{"compound": "In4AlGa3N7P", "space_group": "Pm", "method": "PET-MAD-S 1.6 (machine-learned potential)", "atomic volume [Å³ per atom]": 14.2}
{"compound": "NiAs-type titanium(II) sulfide", "method": "PBEsol", "atomic volume [Å³ per atom]": 14.3, "experiment": "volume = 15.18 Å³/atom (diffraction)"}
{"compound": "TiZrMn2O6", "space_group": "R3", "system": "under uniaxial strain of +0.5% in the [1-100] direction", "method": "rigid-ion Morse (force field)", "atomic volume [Å³ per atom]": 12.0}
{"compound": "Zr2NTe", "space_group": "Pmm2", "method": "PBE", "atomic volume [Å³ per atom]": 18.5}
{"compound": "Co2Ag2AlP", "space_group": "P3m1", "method": "SevenNet-l3i5 (machine-learned potential)", "atomic volume [Å³ per atom]": 14.7}
{"compound": "rhombohedral Sn2K2O3", "method": "r2SCAN", "atomic volume [Å³ per atom]": 21.3, "experiment": "volume = 21.28 Å³/atom (diffraction)"}
{"compound": "AlCoMnNb", "space_group": "F-43m", "system": "-1.5% biaxial strain parallel to (001)", "method": "r2SCAN", "atomic volume [Å³ per atom]": 12.6}
{"compound": "ordered Ga0.5Al0.5Sb", "space_group": "P3m1", "method": "PBE", "atomic volume [Å³ per atom]": 30.1}
{"compound": "Ca2BiH", "space_group": "P-6m2", "system": "at 6 GPa", "method": "MACE-MPA-0 (machine-learned potential)", "atomic volume [Å³ per atom]": 30.2}
{"compound": "AlTa", "space_group": "P4/mmm", "method": "vdW-DF-cx", "atomic volume [Å³ per atom]": 16.4}
{"compound": "ZnSn2CaO4", "space_group": "P4mm", "system": "at p = 2 GPa", "method": "r2SCAN+rVV10", "atomic volume [Å³ per atom]": 14.3}
{"compound": "Ru3Co3Ni", "space_group": "R3m", "system": "-1.5% uniaxial strain along [0001]", "method": "MACE-MPA-0 (machine-learned potential)", "atomic volume [Å³ per atom]": 12.4}
{"compound": "NbTi3Si8", "space_group": "Cm", "method": "PBE", "atomic volume [Å³ per atom]": 14.5}
{"compound": "Cd2SiGeAs4", "space_group": "I-4", "method": "WC", "atomic volume [Å³ per atom]": 24.8}
{"compound": "bcc indium", "system": "relaxed from bcc", "method": "r2SCAN", "atomic volume [Å³ per atom]": 26.3, "experiment": "In (I4/mmm): volume = 26.02 Å³/atom (diffraction)"}
{"compound": "BiBaO2I", "space_group": "Cmcm", "method": "r2SCAN+D3(BJ)", "atomic volume [Å³ per atom]": 25.0, "experiment": "volume = 24.69 Å³/atom (diffraction)"}